Experimentally, GaSb (F-43m) at ambient pressure has a shear modulus of 34 GPa (polycrystal, 298 K) and a C11 of 88.4 GPa (at 298 K, from ultrasonic wave velocities). Experimentally, GaSb (cubic, F-43m) at ambient pressure has a C44 of 43.3 GPa (298 K). Experimentally, GaSb (sphalerite, F-43m) at ambient pressure has a Young's modulus of 76 GPa. Experimentally, GaSb (zinc blende, F-43m) at ambient pressure has a C12 of 40.27 GPa (300 K). PBE predicts that GaSb (at p = 4 GPa) has a shear modulus (Hill average) of 31.65 GPa, a Young's modulus (Hill average) of 81.44 GPa, an elastic constant C11 of 92.37 GPa, an elastic constant C12 of 49.25 GPa and an elastic constant C44 of 40.94 GPa.